{"formula": "Fe2PdNi", "sg": "Pmm2", "xc": "EAM (force field)", "lowest optical phonon at the zone centre (negative if imaginary) [cm⁻¹]": 96.42}
{"formula": "Li2AuAl3O6", "sg": "No. 12", "xc": "GGA-PBEsol", "computed smallest direct gap [eV]": 2.501}
{"formula": "PdCuAuSn", "sg": "No. 216", "case": "at 5 GPa", "xc": "MACE-MPA-0 (machine-learned potential)", "volume [Å³ per atom]": 16.2}
{"formula": "Mo3SnTe8", "sg": "No. 25", "case": "+4.5% shear strain between [100] and [001]", "xc": "rev-vdW-DF2", "density of states within about 0.4 eV of the Fermi level [states/eV per atom]": 0.394, "energy relative to the unstrained cell [meV/atom]": 5.420, "shear stress [GPa]": 1.503}
{"formula": "Mn2AsPS6", "case": "sheet", "xc": "GGA-PBEsol", "largest spin moment on one atom [μB]": 1.931}
{"formula": "Al4P3As", "sg": "Cm", "case": "-2.4% uniaxial strain along [010]", "xc": "revPBE", "electron effective mass [electron masses]": 0.33}
{"formula": "thortveitite-type Mg2As2O7", "xc": "GGA-PBEsol", "density [g/cm³]": 3.944, "mean distance to the nearest neighbour [Å]": 1.766, "lattice constant a [Å]": 6.477, "lattice constant b [Å]": 8.612, "lattice constant c [Å]": 4.801, "β of the conventional cell [°]": 102.5, "experimental value": "density = 3.982 g/cm³ (thortveitite type, directly measured density), a = 6.567, b = 8.524, c = 4.739 Å (X-ray diffraction, on the paper's own axes)"}
{"formula": "CdZnGa4O8", "sg": "No. 216", "case": "on the lattice of CdZnIn4O8", "xc": "GGA-PBEsol", "Poisson's ratio (Hill average)": 0.310}